DFT results

In experiments on SnSSe (alloy, P-3m1), the band gap is 1.59 eV (nanostructure, diffuse reflectance). With GW (G₀W₀@LDA), we obtain for Janus SnSSe a calculated VBM–CBM gap of 1.15 eV. In experiments on Na3Sb (P63/mmc), the band gap is 1.1 eV (α). With HSE06@PBE, we obtain for hexagonal Na3Sb [P63/mmc] a calculated VBM–CBM gap of 1.02 eV.